DFT results

Pb<sub>3</sub>S<sub>2</sub>Se (110) (space group I4/mmm, #139), 9.0 Å thick film / PBE0@PBE / calculated min. direct gap: 1.976 eV
scheelite-type HfSiO<sub>4</sub> / HSE06@PBE / calculated min. direct gap: 7.029 eV
ordered Ge<sub>0.5</sub>Si<sub>0.5</sub>O<sub>2</sub> (space group I4<sub>1</sub>md, #109) / HSE06@PBE / calculated min. direct gap: 4.854 eV
Si / DFT-PBEsol / calculated min. direct gap: 2.507 eV; vs measured: smallest direct gap 3.4 eV (diamond, approximate)
zinc-blende GaP (space group F-43m), (110) surface, 5.8 Å film / DFT (LDA) / calculated min. direct gap: 0.740 eV; vs measured: bulk GaP (F-43m): smallest direct gap 2.77 eV (E0 transition)
ordered Hf<sub>0.5</sub>Zr<sub>0.5</sub>O<sub>2</sub> (100) (space group I-4m2, #119), 4.0 Å thick film / HSE06@PBE / calculated min. direct gap: 6.135 eV
α-Al2O3 (space group R-3c), (0001) surface, 4.3 Å film / DFT-r2SCAN / calculated min. direct gap: 4.078 eV; vs measured: bulk Al2O3 (α, R-3c): band gap 8.7 eV (single crystal)
LuOF (space group R-3m, #166) / HSE06@PBE / calculated min. direct gap: 7.161 eV
SiO<sub>2</sub> (space group C222<sub>1</sub>, #20) / GLLB-SC / calculated min. direct gap: 10.08 eV; vs measured: SiO2 (P42/mnm): optical gap 8.75 eV (single crystal, 290 K, optical absorption threshold)
Sc<sub>2</sub>TiSiO<sub>7</sub> (010) (space group Cm, #8), 12.9 Å thick film / WC / calculated min. direct gap: 3.785 eV
SnGeSb<sub>4</sub>Te<sub>8</sub> (space group C2/m, #12), two-dimensional crystal, 1 layer thick / HSEsol / calculated min. direct gap: 0.993 eV
β-Ge<sub>3</sub>N<sub>4</sub> (0001), 4.6 Å thick film / HSE06@PBE / calculated min. direct gap: 1.615 eV
Al<sub>3</sub>P<sub>2</sub>As (11-20) (space group P3m1, #156), 9.8 Å thick film / HSE06@PBE / calculated min. direct gap: 1.745 eV
ordered AlP<sub>0.4</sub>As<sub>0.6</sub> (11-20) (space group R3m, #160), 6.0 Å thick film / rSCAN / calculated min. direct gap: 0.596 eV
InGaSb2 (space group P3m1), (11-20) surface, 4.5 Å film / DFT-PBEsol / calculated min. direct gap: 1.333 eV; vs measured: bulk Ga0.5In0.5Sb (alloy, F-43m): band gap 0.43 eV
ordered AlAs<sub>0.5</sub>Sb<sub>0.5</sub> (11-20) (space group P3m1, #156), 10.4 Å thick film / HSE06@PBE / calculated min. direct gap: 1.865 eV